Calculated properties

formula; space group; theory; volume per atom [A^3/atom]; lab value
3C-silicon carbide; F-43m; MACE-MPA-0+D3(BJ) (machine-learned potential); 10.3; volume 10.35 Å³/atom (diffraction)
Hg; P63/mmc; r2SCAN+D3(BJ)-ATM; 26.1; Hg (P21/c): volume 45.13 Å³/atom (diffraction)